First-principles data

| crystal | space group | method | theoretical band gap E_g [eV] | measured |
|---|---|---|---|---|
| gallium tantalate | No. 12 | hybrid DFT (HSE06) | 5.39 | GaTaO4 (P2/c): band gap 4.61 eV (powder, diffuse reflectance) |
| NaAsS₂ | No. 15 | HSE03 | 1.91 | NaAsS2 (P21/c): band gap 2.23 eV |